{"compound": "SnPb4SSe4", "space_group": "I4mm", "method": "PBE0", "computed minimum direct band gap [eV]": 0.960}
{"compound": "FeSi-type RuGe", "system": "at 4 GPa", "method": "r2SCAN", "computed minimum direct band gap [eV]": 0.312, "experiment": "RuGe (B20 cubic, P213) at ambient pressure: band gap 0.15 eV (ceramic, electrical resistivity)"}
{"compound": "AlB5N6", "space_group": "P-62m", "system": "at 1.5 GPa", "method": "HSE06@PBE", "computed minimum direct band gap [eV]": 5.272}
{"compound": "NaCu3O2", "space_group": "R-3m", "system": "at 2.5 GPa", "method": "WC", "computed minimum direct band gap [eV]": 1.344}